We ran DFT (r2SCAN) on tetragonal Ni2TlF6 (P42/mnm) and found that its maximum local spin moment is 1.740 Bohr magnetons.
We ran DFT (r2SCAN) on orthorhombic SnGe (Imm2) and found that its distance from germanium to the furthest atom in its first coordination sphere is 2.656 Å.
We ran DFT-PBE on clinoenstatite (MgSiO3) (P21/c) and found that its conduction-band effective mass is 0.42 m_e.
When orthorhombic Mn2Fe3Pt4Ni3 (Amm2) (uniaxial strain ∥ [001]: +3%, transverse dimensions constant) is calculated with MACE-MPA-0 (machine-learned potential), the strain energy per atom is 11.68 meV atom⁻¹ and the uniaxial stress σ (positive in tension) is 8.803 GPa.
When KNbS3 (R3m) is calculated with DFT-PBE (remark: without LO-TO splitting), the highest Γ-point phonon frequency is 385 cm^-1.
When α-AgF2 (Pbca) is calculated with PBE+D3(BJ), the atomic volume is 14.4 Å^3/atom. Experimentally, AgF2 (Pbca) has a volume of 13.59 Å³/atom (diffraction).
We ran PBE+D3(BJ) on hexagonal TaMoS2Se2 (P-6m2) and found that its atomic volume is 19.2 Å^3/atom.
We ran optB88-vdW on orthorhombic AlB7P8 (Imm2) and found that its atomic volume is 17.6 Å^3/atom.